First-principles data

When the ordered Mg0.5Zn0.5O (001) surface in #141 (10.6 Å slab) is calculated with PBE0@PBE, the calculated VBM–CBM gap is 3.88 eV. When Mg0.5Zn0.5O (alloy) is measured, the band gap is 4.5 eV (film, metastable solid solution). We ran HSE06@PBE on a free-standing 2D crystal of beta-GaS (1 layer thick) and found that its calculated VBM–CBM gap is 3.33 eV. In the lab, GaS (2H hexagonal, P63/mmc) shows a band gap of 2.7 eV (few layers, 5 layers, spectroscopic imaging ellipsometry). We ran GFN1-xTB (tight binding) on As substituting for S in a sheet of ZrS2 (under +1% of biaxial strain in its plane, 7.14% As) and found that its calculated largest gap near EF is 0.469 eV and its calculated HOMO-LUMO gap is 0.000 eV. We ran PBEsol on the bcc Fe (111) surface in #229 (4.0 Å slab) and found that its film thickness measured between the outermost atomic centers is 3.041 Å.